According to r²SCAN, Mn2Fe3Pd(010) (C2/m) (3.5 Å thick) has a net spin moment of 2.97 μB/atom.
At the HSE06 level, Sn3Bi12S20Cl (P31m) shows a calculated maximum gap around the Fermi energy of 0.864 eV and a calculated E_LUMO − E_HOMO of 0.000 eV.
According to LDA, gallium replacing gold in Ba3Au2In7 (R-3m) (Ga doping level: 16.7%) has an electronic density of states near the Fermi level (within about 0.4 eV) of 0.464 states/eV per atom.
According to rVV10, a sheet of Ge3AsP2 (C2/m) (1 layer) has a cleavage energy Ecl of 0.43 J/m^2.
At the PBEsol level, MnCu2Al Heusler alloy (Fm-3m) shows a unit-cell parameter a of 5.843 Å, a ρ_calc of 6.959 g cm⁻³, an average distance from each atom to its closest neighbor of 2.530 Å and a closest atom–atom distance of 2.530 Å. When MnCu2Al (Fm-3m) is measured, a = 5.937 Å (L2_1 Heusler) and the density is 6.55 g/cm³ (bcc, 298 K).
According to r²SCAN+rVV10, Ti4AgCu3Al4 (Amm2) has an electronic density of states near the Fermi level (within about 0.4 eV) of 0.511 states/eV per atom, an electron spin polarization in an energy window around EF of -1.19 % and a maximum local spin moment of 1.198 μ_B.
At the r²SCAN level, the (010) surface of Rb2In2As2O (C2/m) (4.3 Å film) shows a calculated energy band gap of 0.94 eV.
According to r²SCAN, YbNi4P2(001) (P42/mnm) (3.5 Å thick) has an average distance from each atom to its closest neighbor of 2.241 Å, a distance between the top and bottom atomic planes of the slab of 2.201 Å and a closest atom–atom distance of 2.137 Å.
At the GAM level, LaIrZn(11-20) (P-6m2) (6.5 Å thick) shows an electronic density of states near the Fermi level (within about 0.2 eV) of 0.445 states/eV per atom.
According to HISS, the (101) surface of MnAl (P4/mmm) (10.7 Å film) (remark: doubtful: it includes the strain energy of another functional's geometry) has a γ_surf of 1.14 J/m^2.
According to TASK, neutral indium on the gallium site (site 2 of 2) in InGa2P3 (C2) (36 atoms/cell) has a calculated maximum gap around the Fermi energy of 2.359 eV and a calculated E_LUMO − E_HOMO of 2.359 eV.
According to r²SCAN, Sr substituting for Na in NaHf2N3 (P-3m1) (1 in 4) has a unit-cell parameter a of 3.242 Å, a lattice parameter c of 8.439 Å, an average bond length at the dopant site (6 nearest neighbors) of 2.584 Å and an atomic volume change ΔΩ/Ω0 of 1.712 %.
According to r²SCAN+SOC, PtSbTe(001) (P213) (13.1 Å thick) has an E_vac − EF of 4.65 eV.
At the r²SCAN level, B1 zirconium mononitride shows a volume per atom of 12.1 A^3/atom. In experiments on ZrN (Fm-3m), the volume is 11.99 Å³/atom (diffraction).
At the HSE06 level, HfNiGe2(100) (P4/nmm) (5.7 Å thick) shows an E_vac − EF of 4.46 eV.
At the r²SCAN level, KNOF2(100) (Pnma) (13.8 Å thick) shows a calculated lowest direct bandgap of 3.530 eV.
At the GW (G₀W₀@PBE) level, CaMg5Se6 (C2/m) shows a calculated maximum gap around the Fermi energy of 3.182 eV and a calculated E_LUMO − E_HOMO of 3.182 eV.
According to PBEsol, BaCu2Si (Pmmn) has an elastic-constant Debye temperature TD of 257.1 K.
At the PBEsol+U level, Au substituting for Sc in 2H-ScCuO2 (P63/mmc) (1 in 8) (remark: doubtful: the moment doesn't fit the electron count, so bands are partly filled on this k-mesh) shows a net spin magnetization integrated over the cell of 1.628 μ_B and a maximum local spin moment of 0.644 μ_B.
At the MS2 level, ScInSe2(11-20) (R-3m) (9.6 Å thick) (remark: doubtful: it includes the strain energy of another functional's geometry) shows a γ_surf of 0.64 J/m^2.
At the r²SCAN level, Sc2Ni6Si(001) (C2/m) (10.7 Å thick) shows a γ_surf of 1.79 J/m^2.
At the PBEsol level, a neutral aluminum monovacancy in In2GaAl2N5 (I-4m2) (50 atoms/cell) shows a net spin magnetization integrated over the cell of 3 μ_B and a maximum local spin moment of 0.506 μ_B.
At the HSE06 level, Sc2SiTe(10-10) (R-3m) (6.8 Å thick) shows an E_vac − EF of 3.05 eV.
At the PBEsol level, the (11-20) surface of CdInSbSe (R3m) (9.0 Å film) shows a γ_surf of 0.33 J/m^2.